Computed values

r2SCAN+SOC run on Zr2Ta2C3Si (Imm2) finished: DOS near EF (about ±0.2 eV) = 0.269 states/eV per atom
PBEsol run on tetragonal NbTi2AlB (#123), using the HfTi2AlB cell parameters finished: DOS near EF (about ±0.2 eV) = 0.679 states/eV per atom
r2SCAN run on tetragonal CaAuSi (#129) finished: DOS near EF (about ±0.2 eV) = 0.516 states/eV per atom, Drude plasma energy ħω_p averaged over directions = 3.945 eV, in-plane Drude plasma frequency = 4.412 eV, Drude ħω_p (c-axis component) = 2.786 eV, directionally averaged resistivity–mean free path product = 16.46 10⁻¹⁶ Ω m², ab-plane ρ × λ = 13.22 10⁻¹⁶ Ω m²
PBEsol run on V6Pd2CuAu (Amm2), -3% uniaxial strain along [001], other dimensions held finished: DOS near EF (about ±0.2 eV) = 0.830 states/eV per atom, elastic strain energy = 9.161 meV per atom, axial stress under uniaxial loading (tensile positive) = -7.778 GPa
HSE06 run on CaPt2GaSi (I4mm) finished: DOS near EF (about ±0.2 eV) = 0.383 states/eV per atom
LDA run on tetragonal Co4Rh (#87), ε_biax = +2% in the (001) plane, all other strains zero finished: DOS near EF (about ±0.2 eV) = 1.448 states/eV per atom, spin polarization near the Fermi level = -53.99 %, largest atomic spin magnetic moment = 1.720 Bohr magnetons
PBEsol run on monoclinic Sr2Zn2In2Cd3Ga (#5) finished: DOS near EF (about ±0.2 eV) = 0.433 states/eV per atom
r2SCAN+rVV10 run on Hf4RhIn (P4/mmm), -1.2% biaxial strain in the (001) plane finished: DOS near EF (about ±0.2 eV) = 0.597 states/eV per atom
r2SCAN run on tetragonal PtPd2In (#123) finished: DOS near EF (about ±0.2 eV) = 0.741 states/eV per atom, average band velocity magnitude at EF = 3.874 10⁵ m/s, polycrystalline shear modulus in the Voigt-Reuss-Hill approximation = 53.25 GPa, aggregate Young's modulus Y (VRH) = 145.4 GPa, second-order elastic constant C11 = 223.7 GPa, second-order elastic constant C12 = 156.8 GPa
PBEsol run on CdO (P63/mmc) finished: DOS near EF (about ±0.2 eV) = 0.153 states/eV per atom, average band velocity magnitude at EF = 1.755 10⁵ m/s, polycrystalline shear modulus in the Voigt-Reuss-Hill approximation = 24.46 GPa, aggregate Young's modulus Y (VRH) = 68.60 GPa, total energy with respect to the NaCl-type structure = 31.88 meV per atom, polycrystalline Poisson's ratio ν (Hill average) = 0.402
HISS run on tetragonal YRh2Sn (#139), shear strain of +3% between the [110] and [001] directions finished: DOS near EF (about ±0.2 eV) = 0.232 states/eV per atom, average band velocity magnitude at EF = 8.249 10⁵ m/s, elastic strain energy = 3.626 meV per atom, shearing stress = 2.277 GPa
LDA run on tetragonal Nb3Ru2Cu (#123) finished: DOS near EF (about ±0.2 eV) = 0.981 states/eV per atom
rSCAN run on L21 MnFe2Ga (Fm-3m) (remark: not the ground state) finished: DOS near EF (about ±0.2 eV) = 0.890 states/eV per atom, average band velocity magnitude at EF = 2.691 10⁵ m/s, spin polarization near the Fermi level = -46.65 %, largest atomic spin magnetic moment = 2.769 Bohr magnetons
HSE06 run on rhombohedral Cd2Zn3Al (#166), using the Mg2Zn3Al cell parameters finished: DOS near EF (about ±0.2 eV) = 0.304 states/eV per atom
HSE06 run on orthorhombic FeB (iron monoboride) (#63), shear strain of +6.75% between the [100] and [001] directions (remark: doubtful: the cells may be in different spin or electronic states, so their differences needn't come from the stated change) finished: DOS near EF (about ±0.2 eV) = 0.259 states/eV per atom, spin polarization near the Fermi level = -23.54 %, largest atomic spin magnetic moment = 2.937 Bohr magnetons, elastic strain energy = 17.60 meV per atom, shearing stress = 10.70 GPa; vs measured: unstrained FeB (Pnma): ordered moment = 1.1 μB (for Fe, 4 K, magnetisation)
PBEsol run on tetragonal Ni5InP (#123) finished: DOS near EF (about ±0.2 eV) = 0.226 states/eV per atom, polycrystalline shear modulus in the Voigt-Reuss-Hill approximation = 81.77 GPa, aggregate Young's modulus Y (VRH) = 215.1 GPa, second-order elastic constant C11 = 282.4 GPa, second-order elastic constant C12 = 169.2 GPa, second-order elastic constant C13 = 135.5 GPa